Simulation summary

r2SCAN meta-GGA gives a neutral O vacancy in a sheet of LiOH (24-atom cell) (remark: doubtful) an ionization potential (IP) of 5.21 eV.
LDA+U predicts that TaVO5 (010) (P2_1/m) (9.3 Å film) has an ionization potential (IP) of 6.41 eV.
MS2 predicts that Ca2PbO4 (010) (Pbam) (4.9 Å film) has an ionization potential (IP) of 4.99 eV.
HSE06 hybrid DFT gives CoAuC2Se2 (010) (Pc) (5.6 Å film) an ionization potential (IP) of 5.00 eV.
DFT-LDA gives the (0001) surface of K3Sb (P63/mmc) (5.3 Å film) an ionization potential (IP) of 2.49 eV. As measured, K3Sb (phase not stated) has an ionisation energy of 2.6 eV (film, photoelectric threshold energy, photoemission threshold).
optB88-vdW gives rutile-type SiO2 (100) (10.6 Å film) an ionization potential (IP) of 8.79 eV. In the lab, SiO2 (amorphous) shows an ionisation energy of 9.4 eV.
DFT-LDA predicts that the (100) surface of GaNO4 (I-4) (6.8 Å film) has an ionization potential (IP) of 7.43 eV.
r2SCAN meta-GGA gives ordered Sc0.5In0.5N (110) (P4/mmm) (9.1 Å film) an ionization potential (IP) of 3.88 eV.
GGA-PBEsol predicts that alpha-PbF2 (010) (Pnma) (5.8 Å film) has an ionization potential (IP) of 6.15 eV.
GGA-PBEsol gives Sc2InN3 (10-10) (P-3m1) (8.5 Å film) an ionization potential (IP) of 3.78 eV.
PBEsol+D3(BJ) predicts that a two-dimensional crystal of ordered GaTe0.5Se0.5 (R3m) (1 layer) (remark: doubtful) has an ionization potential (IP) of 5.10 eV.
rev-vdW-DF2 predicts that a two-dimensional crystal of ZrI2 (Pmn2_1) (1 layer) has an ionization potential (IP) of 4.36 eV.
HSE06 hybrid DFT gives the (11-20) surface of MgGeN2 (P3m1) (8.1 Å film) an ionization potential (IP) of 5.73 eV.
GGA-PBE predicts that Al6As3SbP2 (010) (Cm) (12.1 Å film) has an ionization potential (IP) of 4.95 eV.
DFT-LDA gives a two-dimensional crystal of ordered MoSe0.5S0.5Te (remark: doubtful) an ionization potential (IP) of 5.93 eV.
revPBE gives the (10-10) face of lonsdaleite (C) (P6_3/mmc) (4.4 Å film, hydrogen-capped) an ionization potential (IP) of 3.50 eV.
RPBE predicts that the (110) surface of RbAu (Pm-3m) (17.8 Å film) has an ionization potential (IP) of 3.37 eV.
HSE06@PBE predicts that chalcopyrite MgSiP2 (110) (12.2 Å film) has an ionization potential (IP) of 5.94 eV.
DFT-LDA predicts that a two-dimensional crystal of BiSb3Te6 (Pm) (1 layer) has an ionization potential (IP) of 5.23 eV.
GGA-PBE predicts that ordered Ge0.5Si0.5O2 (010) (Cc) (13.3 Å film) has an ionization potential (IP) of 6.79 eV.
r2SCAN meta-GGA gives the (11-20) surface of AlBN2 (P3m1) (8.6 Å film) an ionization potential (IP) of 5.30 eV.
HSE06@PBE predicts that a two-dimensional crystal of Mg4H2O5 (P-3m1) (2 layers) has an ionization potential (IP) of 4.98 eV.
PBEsol+D3(BJ) gives KLiZnS2 (100) (I-4m2) (5.9 Å film) an ionization potential (IP) of 4.52 eV.
TPSS predicts that the (010) surface of SnGe2Te3 (Cm) (6.5 Å film) has an ionization potential (IP) of 4.82 eV.
HSE06@PBE gives a two-dimensional crystal of ordered GeS0.5Se0.5 (P2_1/m) (4 layers) an ionization potential (IP) of 5.17 eV. Measurements on GeS0.5Se0.5 (alloy, Pnma) find an ionisation energy of 5.6 eV (XPS).
TPSS predicts that a sheet of Sb3GaSe4Te2 (remark: doubtful) has an ionization potential (IP) of 4.93 eV.
HSE06 hybrid DFT gives the (110) surface of zinc-blende ZnS (F-43m) (11.4 Å film) an ionization potential (IP) of 6.76 eV. In experiments on it, the ionisation energy is 7.5 eV ((110) face, photoemission).
GGA-PBEsol predicts that Cu4TiS4 (001) (I-42m) (20.9 Å film) has an ionization potential (IP) of 5.63 eV.
r2SCAN+D3(BJ) gives Zn3Si2GeN6 (10-10) (P31m) (9.4 Å film) an ionization potential (IP) of 5.30 eV.
DFT-LDA predicts that a two-dimensional crystal of ordered Mg0.5Zn0.5H2O2 (P2/m) (2 layers) has an ionization potential (IP) of 3.85 eV.
PW91 gives ordered Ga0.4Al0.6Sb (100) (C2) (14.6 Å film) an ionization potential (IP) of 4.43 eV.
HSEsol gives cubic CeO2 (111) (6.3 Å film) an ionization potential (IP) of 7.21 eV. Experimentally, CeO2 (Fm-3m) has an ionisation energy of 7.7 eV (film, (111) face, photoelectron spectroscopy).